Computed values

ZrNiBeB (#63)
functional: r2SCAN meta-GGA
ΔE_f: -0.5 eV per atom

K2HgCdSb2 (#187)
functional: r2SCAN+rVV10
ΔE_f: -0.5 eV per atom

ordered ScSe0.5S0.5 (#194)
functional: DFT (PBEsol)
ΔE_f: -1.9 eV per atom

Ca4Sc3N5 (Immm)
functional: r2SCAN meta-GGA
ΔE_f: -1.4 eV per atom

Zr2Ga (#140)
functional: r2SCAN meta-GGA
ΔE_f: -0.5 eV per atom
experiment: formation enthalpy = -160 kJ/mol (give or take 0.022, by direct synthesis calorimetry)

cesium aluminate (CsAlO2) (#10)
functional: r2SCAN0
ΔE_f: -2.7 eV per atom

Na3AgTe2 (Ibam)
functional: r2SCAN+rVV10
ΔE_f: -0.8 eV per atom

Bi2Ge4Te5Se2 (Cm)
functional: r2SCAN+D4
ΔE_f: -0.2 eV per atom

CoTi4I3 (Amm2)
functional: r2SCAN meta-GGA
ΔE_f: -0.5 eV per atom

Ir4BeSi2 (#62)
functional: r2SCAN meta-GGA
ΔE_f: -0.6 eV per atom

Y2GaSbO7 (Imma)
functional: r2SCAN meta-GGA
ΔE_f: -2.8 eV per atom

Tl2CuCdScTe4 (#160)
functional: r2SCAN meta-GGA
ΔE_f: -0.7 eV per atom

ZnMo3Te2Se2 (#2)
functional: r2SCANh
ΔE_f: -0.5 eV per atom

Li2MgTiO4 (C2/m)
functional: r2SCAN+U
ΔE_f: -2.9 eV per atom

Pb4CuSe4Br (P3m1)
functional: HSE06 hybrid DFT
ΔE_f: -0.6 eV per atom

SnBi6Sb2Se (#5)
functional: r2SCAN+rVV10
ΔE_f: 0.0 eV per atom